First-principles data

With AM05, we obtain for AlB2-type niobium diboride (+1.5% shear strain between [11-20] and [0001]) a DOS near E_F (about ±0.2 eV) of 0.352 states/eV per atom and an average electron speed at the Fermi level of 8.070 10⁵ m/s.

With BEEF-vdW, we obtain for antimony pentaselenide (Sb2Se5) (C2/m) a DOS near E_F (about ±0.2 eV) of 0.056 states/eV per atom.

With optB88-vdW, we obtain for WS2 (R-3m) a DOS near E_F (about ±0.2 eV) of 0.400 states/eV per atom and an average electron speed at the Fermi level of 4.430 10⁵ m/s.

Calculations on GeSb2Se2Te2 (R-3m) with DFT-PBEsol yield a DOS near E_F (about ±0.2 eV) of 0.429 states/eV per atom.

Calculations on nickel trialuminide (NiAl3) (Pmmm) (-0.8% biaxial strain in the (001) plane) with WC yield a DOS near E_F (about ±0.2 eV) of 0.388 states/eV per atom and an average electron speed at the Fermi level of 7.827 10⁵ m/s.

With DFT (r2SCAN), we obtain for CuIn4Sb4S (R3m) a DOS near E_F (about ±0.2 eV) of 0.516 states/eV per atom.

With DFT (r2SCAN), we obtain for Y2Ir6B (Fm-3m) (+2% biaxial strain in the (001) plane) a DOS near E_F (about ±0.2 eV) of 0.447 states/eV per atom and a mean in-plane stress σ_∥ (positive = tensile) of 7.226 GPa.

With DFT-PBEsol, we obtain for FeCo3 (Pm-3m) (remark: doubtful) a DOS near E_F (about ±0.2 eV) of 1.012 states/eV per atom, a spin polarisation near the Fermi level of -66.65 % and a maximum spin magnetic moment on a single atom of 2.575 Bohr magnetons.

With DFT-PBEsol, we obtain for LaRu2Ge (Cmcm) a DOS near E_F (about ±0.2 eV) of 0.690 states/eV per atom.

With vdW-DF2, we obtain for Ta6FeAl2 (P-62m) (on the lattice of Zr6FeAl2) a DOS near E_F (about ±0.2 eV) of 0.843 states/eV per atom.

Calculations on Hf3Ta2AlC2 (P3m1) with TASK yield a DOS near E_F (about ±0.2 eV) of 0.523 states/eV per atom.

With optPBE-vdW, we obtain for Sr3Fe2O5 (Cmmm) a DOS near E_F (about ±0.2 eV) of 0.527 states/eV per atom, a spin polarisation near the Fermi level of -56.48 % and a maximum spin magnetic moment on a single atom of 2.803 Bohr magnetons. Experiment gives Sr3Fe2O5 (Immm) an ordered moment of 2.76 μB (for Fe, 1.4 K, neutron powder diffraction).

Calculations on shandite-type Rh3Pb2S2 (+0.8% biaxial strain in the (0001) plane) with DFT (r2SCAN) yield a DOS near E_F (about ±0.2 eV) of 0.565 states/eV per atom, a strain energy E_s of 1.521 meV atom⁻¹ and a mean in-plane stress σ_∥ (positive = tensile) of 1.389 GPa.

Calculations on VRh (Cmmm) (-3% biaxial strain in the (001) plane) with DFT (r2SCAN) yield a DOS near E_F (about ±0.2 eV) of 0.560 states/eV per atom, an average electron speed at the Fermi level of 2.998 10⁵ m/s, a strain energy E_s of 38.80 meV atom⁻¹ and a mean in-plane stress σ_∥ (positive = tensile) of -15.32 GPa.

With DFT (r2SCAN), we obtain for Mg2Y6N (Fm-3m) a DOS near E_F (about ±0.2 eV) of 0.786 states/eV per atom, a modulus of rigidity (Hill average) of 37.55 GPa, a Hill Young's modulus E_H of 91.09 GPa, a second-order elastic constant C11 of 87.65 GPa, a second-order elastic constant C12 of 35.52 GPa and a second-order elastic constant C44 of 47.96 GPa.

With r²SCAN+rVV10, we obtain for WPt2SSe5 (P3m1) a DOS near E_F (about ±0.2 eV) of 0.137 states/eV per atom.

With r²SCAN-L, we obtain for ordered InP0.2As0.8 (I4/mmm) a DOS near E_F (about ±0.2 eV) of 0.543 states/eV per atom.

Calculations on lithium monoboride (LiB) (P6_3/mmc) (on the lattice of RhB) with DFT-PBEsol yield a DOS near E_F (about ±0.2 eV) of 0.548 states/eV per atom and an average electron speed at the Fermi level of 5.480 10⁵ m/s.

With BLYP, we obtain for Mo4Fe (I4/m) a DOS near E_F (about ±0.2 eV) of 0.812 states/eV per atom, a spin polarisation near the Fermi level of 15.75 % and a maximum spin magnetic moment on a single atom of 2.225 Bohr magnetons.

With rev-vdW-DF2, we obtain for ZrPo (P6_3/mmc) (remark: doubtful: the average over energy may be far from the value at the Fermi level itself, and can even change the other way) a DOS near E_F (about ±0.2 eV) of 0.529 states/eV per atom.

Calculations on NiPd2Fe (P4/mmm) with WC yield a DOS near E_F (about ±0.2 eV) of 0.805 states/eV per atom, a spin polarisation near the Fermi level of -62.93 % and a maximum spin magnetic moment on a single atom of 3.171 Bohr magnetons.

With hybrid DFT (HSE06), we obtain for LaNiO2 (P4/mmm) (at 10 GPa) a DOS near E_F (about ±0.2 eV) of 0.073 states/eV per atom, a spin polarisation near the Fermi level of 75.15 % and a maximum spin magnetic moment on a single atom of 0.994 Bohr magnetons.

Calculations on TiMnGaC (P-6m2) with DFT-PBEsol yield a DOS near E_F (about ±0.2 eV) of 0.585 states/eV per atom, a spin polarisation near the Fermi level of -28.88 %, a maximum spin magnetic moment on a single atom of 1.101 Bohr magnetons, a magnetocrystalline anisotropy energy (MAE, easy axis positive) of -0.034 meV atom⁻¹, a K_MCA (> 0 for an easy axis) of -0.463 MJ/m³ and an orbital moment m_orb of the most strongly magnetic element of 0.000 Bohr magnetons.

Calculations on RePt3O6 (Cmmm) with SOGGA yield a DOS near E_F (about ±0.2 eV) of 0.545 states/eV per atom.